[rVV10] HfSn4S6Se4 in P3m1: lowest zone-center optical phonon frequency (negative if imaginary) = 13.47 1/cm
[hybrid DFT (HSE06)] ordered Cd0.8Mg0.2S in R3m: computed VBM–CBM gap = 2.36 eV
[SevenNet-0 (machine-learned potential)] CoNiGeSi in Pmc2_1: compression modulus = 161 GPa
[DFT (PBEsol)] Ni2In3 in P-3m1: V/N = 17.3 Å³/atom; vs observed: volume 17.65 Å³/atom (diffraction)